First-principles data

With r2SCAN+D3(BJ), we obtain for Ca3MgO4 (space group Cmmm) (+0.8% [001] uniaxial strain) a total (electronic + ionic) dielectric constant of 17.0. When Ca3MgO4 (alloy, Fm-3m) is measured, the static permittivity is 10 (film, 15 nm, capacitance-voltage).